DFT results

MACE-MPA-0 (machine-learned potential) predicts that Ga2Pd2Ge [P-3m1] has a lowest q = 0 optical phonon frequency ν_opt (minus sign if imaginary) of 71.03 cm^-1.
r²SCAN gives In2BiSbSe4 [P2/m] (+1.6% biaxial strain in the (001) plane) a largest Bi–ligand distance in the first coordination shell of 2.995 Å and a strain perpendicular to the (001) plane of -1.960 %.
AFQMC predicts that RbKBr2 [R-3m] has an energy of cohesion of 3.107 eV atom⁻¹.
PET-MAD-S 1.6 (machine-learned potential) predicts that V3NbPt4 [I4/mmm] (remark: without LO-TO splitting) has an ω_max(Γ) of 283 cm^-1.
r²SCAN gives TiSe [P-6m2] a unit-cell parameter a of 3.418 Å, a unit cell dimension c of 3.380 Å, a ρ_calc of 6.159 g/cm3, a ⟨d_NN⟩ of 2.598 Å and an average distance from Se to its 6 nearest neighbors of 2.598 Å.
SevenNet-0 (machine-learned potential) predicts that W3Ta2C5 [P-6m2] has a K_0 of 335 GPa.
HSE06 gives Sn2PbGeSe2Te2 [Pm] (+0.8% biaxial strain in the (001) plane) a theoretical E_g^dir of 0.761 eV.
r²SCAN predicts that Ga5In2As7 [R3m] has a lowest q = 0 optical phonon frequency ν_opt (minus sign if imaginary) of 30.85 cm^-1.
MS2 gives Ga2HgSe2 [R-3m] a theoretical E_g^dir of 1.775 eV.
PET-OMat-S (machine-learned potential) gives AlAu2Hf [P63/mmc] an atomic volume of 18.5 Å^3/atom.
PET-OMat-S (machine-learned potential) gives Y4Al3N7 [R3m] (remark: without LO-TO splitting) an ω_max(Γ) of 634 cm^-1.
LDA+U+SOC predicts that ScGdO2 [R-3m] has a largest atomic spin magnetic moment of 6.814 Bohr magnetons and a largest absolute orbital contribution to an atom's magnetic moment of 0.015 Bohr magnetons.
LDA gives PtV3S3Se5 [P3m1] (in the Sn3PtS3Se5 lattice) a theoretical E_gap of 0.00 eV.
PBEsol gives KSrNb2O6 [P4/mmm] a lowest q = 0 optical phonon frequency ν_opt (minus sign if imaginary) of 92.33 cm^-1, a 300 K lattice-scattering resistivity in the basal plane of 12.61 μΩ cm, an e-ph resistivity at 300 K (I ∥ c) of 11.62 μΩ cm, an electron-phonon coupling constant λ of 0.180 and a mean free path of electrons at 300 K of 17.90 nm.
r²SCAN gives Al3PAs2 [Imm2] ((001)-plane biaxial strain: +3%) a strain energy E_s of 14.71 meV/atom and a direction-averaged in-plane stress σ_ip (positive for tension) of 3.461 GPa.
DD-r²SCANH predicts that barium indium tantalate [Fm-3m] has a theoretical E_g^dir of 6.716 eV.
SOGGA gives TaNbAsP [Pc] (+1% biaxial strain in the (010) plane) a strain energy E_s of 4.331 meV/atom and a direction-averaged in-plane stress σ_ip (positive for tension) of 4.428 GPa.
r²SCAN+D3(BJ) predicts that SnTi2ZrS8 [P2/m] ((001)-plane biaxial strain: -0.75%) (remark: without LO-TO splitting) has an ω_max(Γ) of 387 cm^-1.
r²SCAN+D3(BJ) predicts that Cu2ZnSiS4 [Pc] (+2.4% biaxial strain in the (100) plane) has an atomic volume of 18.1 Å^3/atom. Experiment gives unstrained Cu2ZnSiS4 (Pmn21) a volume of 18.26 Å³/atom (296 K, diffraction).
HSE06 gives NiV3 [Pm-3n] a theoretical E_gap of 0.00 eV. When it is measured, the band gap is 0 eV (A15, a metal, no gap).
HSE06 gives AuCa2N [R-3m] a theoretical E_g^dir of 1.396 eV.
PBEsol predicts that GaOsNbCa [F-43m] has an E_f of -0.04 eV atom⁻¹.
evGW0@PBEsol predicts that GaAl3S4Te2 [Cm] has a theoretical E_gap of 3.47 eV.
DD-RSH-CAM gives TaCuO3 [R-3c] a theoretical E_gap of 3.18 eV. Measurements on TaCuO3 (R-3c) find a band gap of 2.23 eV (powder, diffuse reflectance).
PBE0 gives AlIn5P6 [R3] a theoretical E_gap of 2.48 eV.
rVV10 predicts that InGeCrF6 [P3] (-0.75% uniaxial strain parallel to [11-20]) has a largest atomic spin magnetic moment of 2.472 Bohr magnetons, a strain energy E_s of 0.116 meV/atom and a σ_uniaxial (tensile > 0) of -0.301 GPa.
PET-OMat-S (machine-learned potential) gives KRuSe2 [R3m] a VRH shear modulus G of 20.18 GPa, a Young's modulus (Voigt–Reuss–Hill average) of 53.43 GPa, an elastic tensor component C11 of 81.46 GPa, an elastic tensor component C12 of 38.74 GPa, an elastic tensor component C13 of 37.70 GPa and an elastic tensor component C33 of 66.79 GPa.
SevenNet-0 (machine-learned potential) gives InSc2YN4 [Pmm2] ((010)-plane biaxial strain: -2%) an atomic volume of 12.5 Å^3/atom.
r²SCAN+rVV10 predicts that GaAgSSe [C2/m] has a mean bond length between the Ag site and its 4 nearest neighbours of 2.690 Å.
HLE17 predicts that AlCoMn2 [F-43m] (-1% uniaxial strain parallel to [001]) has a total magnetic moment per atom of 2.07 μB per atom. Experiment gives unstrained AlCoMn2 (inverse Heusler, F-43m) a saturation moment per atom of 0.5 μB.
r²SCAN gives gallium nitride (+2.4% uniaxial strain parallel to [1-100]) an atomic volume of 11.6 Å^3/atom. In experiments on unstrained GaN (P63mc), the volume is 11.52 Å³/atom (diffraction).
PET-OMAD-S (machine-learned potential) predicts that Ag2Al2Se3Te [C2] (-2% biaxial strain in the (001) plane) has a strain energy E_s of 4.297 meV/atom and a direction-averaged in-plane stress σ_ip (positive for tension) of -1.320 GPa.